DFT results

yttrium oxytungstate (No. 19) by HSE06 → theoretical electronic band gap 4.82 eV
Ca2CuAl2 (Immm) by r2SCAN → theoretical electronic band gap 0.00 eV
lead pyrophosphate (No. 2) by HSE06 → theoretical electronic band gap 5.09 eV
CaFeInO4 (Cmcm) by HSE06 → theoretical electronic band gap 3.14 eV
TiTaSi2As2 (P4mm) by r2SCAN → theoretical electronic band gap 0.00 eV
Ac₂TiVO₆ (actinium titanium vanadium oxide) (No. 14) by HSE06 → theoretical electronic band gap 1.57 eV
AcInO₃ (actinium indium oxide) (No. 62) by HSE06 → theoretical electronic band gap 3.92 eV
melilite-type Sr₂ZnGe₂OS₆ by HSE06 → theoretical electronic band gap 3.59 eV [experiment: band gap = 3.0 eV (optical)]
C₂₂H₃₆N₆NiO₂S₄ (No. 2) by HSE06 → theoretical electronic band gap 2.22 eV
CaMg₃Ge₂ (calcium magnesium germanide) (No. 12) by HSE06 → theoretical electronic band gap 0.00 eV
RbAlSe2 (Fddd) by HSE06 → theoretical electronic band gap 3.58 eV
Tl3Bi2CrS6 (C2/m) by HSE06 → theoretical electronic band gap 1.27 eV
Na₂CrSe₃ (sodium chromium selenide) (No. 12) by HSE06 → theoretical electronic band gap 0.00 eV
Co-Rh-Pt compound CoRhPt₆ (No. 123) by r2SCAN → theoretical electronic band gap 0.00 eV
Ba₄MgRe₂O₁₂ (barium magnesium rhenium oxide) (No. 160) by HSE06 → theoretical electronic band gap 3.42 eV
RuPS (P21) by HSE06 → theoretical electronic band gap 1.79 eV
C₄H₁₂Cl₂CoN₂₀ (No. 104) by HSE06 → theoretical electronic band gap 4.61 eV
K₂BaSbF (No. 123) by HSE06 → theoretical electronic band gap 1.15 eV
hexagonal close-packed krypton by HSE06 → theoretical electronic band gap 8.68 eV [experiment: Kr (solid, Fm-3m): band gap = 11.7 eV (from Wannier series limit, n=2 and 3 lines, optical exciton series)]
AcAlNpO₆ (actinium aluminum neptunium oxide) (No. 149) by HSE06 → theoretical electronic band gap 3.57 eV
CsTlW₂O₈ (cesium thallium tungsten oxide) (No. 164) by HSE06 → theoretical electronic band gap 4.89 eV
MnV4S8 (F-43m) by r2SCAN → theoretical electronic band gap 0.37 eV
Rb2NaPuCl6 (P21/c) by r2SCAN+U → theoretical electronic band gap 2.06 eV
NaHgAuS₂ (sodium mercury gold sulfide) (No. 49) by r2SCAN+rVV10 → theoretical electronic band gap 1.90 eV
Zr₃N₂ (zirconium nitride) (No. 71) by HSE06 → theoretical electronic band gap 0.00 eV
Ni₆RhGe (nickel rhodium germanide) (No. 12) by r2SCAN → theoretical electronic band gap 0.00 eV
Li2GdDyF8 (I-4) by r2SCAN (remark: 4f levels left out) → theoretical electronic band gap 6.57 eV
KNaC2 (Pnma) by HSE06 → theoretical electronic band gap 5.47 eV
LiLaSe₂ (lithium lanthanum selenide) (No. 166) by HSE06 → theoretical electronic band gap 2.39 eV
La-Au-In compound La₃Au₄In₂ (No. 12) by r2SCAN → theoretical electronic band gap 0.00 eV
uranium dinitride (No. 225) by HSE06 → theoretical electronic band gap 1.46 eV
La-Mn-Ga compound La₃Mn₂Ga₉ (No. 71) by r2SCAN → theoretical electronic band gap 0.00 eV